Calculated properties

Crystal, Symmetry, Theory, Result, experimental value
TiMoIr3Co3, P-4m2, PBEsol, density 14.62 g/cm³; mean distance to the nearest neighbour 2.595 Å; lattice constant a 3.711 Å; lattice constant c 7.397 Å; mean distance from the Ir site to its 12 nearest neighbours 2.626 Å, -
Pb2ScSbO6, Amm2, PBEsol, density 8.353 g/cm³; mean distance to the nearest neighbour 2.079 Å; lattice constant a 8.092 Å; lattice constant b 5.751 Å; lattice constant c 5.784 Å; mean distance from the Sb site to its 4 nearest neighbours 1.971 Å, -
Pb2SnHf3O9, #123, PBEsol, density 9.677 g/cm³; mean distance to the nearest neighbour 2.223 Å; lattice constant a 4.109 Å; lattice constant c 12.33 Å; mean distance from the Hf site to its 6 nearest neighbours 2.054 Å, -
MgCdS2, #122, PBEsol, density 3.533 g/cm³; mean distance to the nearest neighbour 2.464 Å; lattice constant a 5.727 Å; lattice constant c 11.51 Å; mean distance from the S site to its 4 nearest neighbours 2.485 Å, -
Fe2Co7Pd, P3m1, PBE, density 9.048 g/cm³; mean distance to the nearest neighbour 2.476 Å; lattice constant a 2.542 Å; lattice constant c 20.69 Å; mean distance from the Pd site to its 12 nearest neighbours 2.611 Å, -
B2 NiGa, #221, r2SCAN, density 8.945 g/cm³; mean distance to the nearest neighbour 2.492 Å; lattice constant a 2.878 Å; mean distance from the Ga site to its 8 nearest neighbours 2.492 Å, a = 2.886 Å (diffraction)
Gd2GaAlO6, #148, PBE, density 7.619 g/cm³; mean distance to the nearest neighbour 1.996 Å; lattice constant a 5.430 Å; lattice constant c 12.99 Å; mean distance from the Gd site to its 6 nearest neighbours 2.475 Å, -
tungsten triselenide, #14, PBEsol, density 6.108 g/cm³; mean distance to the nearest neighbour 2.347 Å; lattice constant a 7.295 Å; lattice constant b 8.697 Å; lattice constant c 8.710 Å; β of the conventional cell 124.1 °, -